Q: What does HSE06 give for WNbTaHfC₄ in Cm (-0.5% uniaxial strain along [001])?
A: The volume per atom is 11.1 Å^3/atom.

Task: estimate the rVV10 result for rock salt tantalum(IV) carbide (-1.6% biaxial strain in the (001) plane).
Answer: volume per atom 11.1 Å^3/atom
As measured, unstrained TaC (Fm-3m) has a volume of 11.04 Å³/atom (diffraction).